{"formula": "CuLaO3", "sg": "P2_1/c", "xc": "DFT-PBEsol", "theoretical lowest direct bandgap [eV]": 0.931}
{"formula": "lutetium(III) telluride (010)", "sg": "Fddd", "case": "film 11.9 angstroms in thickness", "xc": "DFT-r2SCAN", "theoretical lowest direct bandgap [eV]": 1.192}
{"formula": "Bi2STeI2", "sg": "Pm", "xc": "evGW0@PBEsol", "theoretical lowest direct bandgap [eV]": 2.283}
{"formula": "post-perovskite MgGeO3", "sg": "Cmcm", "case": "(110) surface, 10.8 Å film", "experiment": "bulk MgGeO3 (Pbca): optical gap 5.68 eV (polycrystal, 295 K, diffuse reflectance)", "xc": "DFT-HSE06", "theoretical lowest direct bandgap [eV]": 3.862}
{"formula": "In2Ga2P3As", "sg": "P3m1", "case": "(11-20) surface, 10.1 Å film", "xc": "DFT-r2SCAN", "theoretical lowest direct bandgap [eV]": 1.587}
{"formula": "ScFrSe2 (11-20)", "sg": "P6_3/mmc", "case": "film 8.0 angstroms in thickness", "xc": "DFT-HSE06", "theoretical lowest direct bandgap [eV]": 2.783}
{"formula": "ZnNa2SiSe4", "sg": "I-4", "xc": "DFT-r2SCAN", "theoretical lowest direct bandgap [eV]": 2.845}
{"formula": "Si4C3Ge (100)", "sg": "Pmn2_1", "case": "film 8.0 angstroms in thickness", "xc": "DFT-r2SCAN", "theoretical lowest direct bandgap [eV]": 0.756}
{"formula": "WYN3 (010)", "sg": "C2/m", "case": "film 5.3 angstroms in thickness", "xc": "DFT-HSE06", "theoretical lowest direct bandgap [eV]": 1.464}
{"formula": "K3Cl2I (11-20)", "sg": "P-3m1", "case": "film 4.6 angstroms in thickness", "xc": "DFT-HSE06", "theoretical lowest direct bandgap [eV]": 4.795}
{"formula": "HgPb2S2I2 (010)", "sg": "C2/m", "case": "film 11.1 angstroms in thickness", "xc": "DFT-HSE06", "theoretical lowest direct bandgap [eV]": 3.038}
{"formula": "ThCaI6", "sg": "C2/m", "xc": "HSE06+D3(BJ)", "theoretical lowest direct bandgap [eV]": 3.609, "hole conductivity effective mass (directional harmonic mean) [mₑ]": 1.213}
{"formula": "ZnSnTe2", "sg": "P6_3mc", "case": "free-standing 2D crystal, layer count 2", "xc": "GW (G0W0 from r2SCAN)", "theoretical lowest direct bandgap [eV]": 1.478}
{"formula": "GaRbP", "sg": "C2/m", "xc": "DFT-HSE06", "theoretical lowest direct bandgap [eV]": 1.462}
{"formula": "Ga2AlLi3O6 (010)", "sg": "Cm", "case": "film 9.2 angstroms in thickness", "xc": "DFT-HSE06", "theoretical lowest direct bandgap [eV]": 3.572}
{"formula": "RbCaCl3", "sg": "R3c", "case": "(11-20) surface, 15.1 Å film", "xc": "DFT-r2SCAN", "theoretical lowest direct bandgap [eV]": 5.612}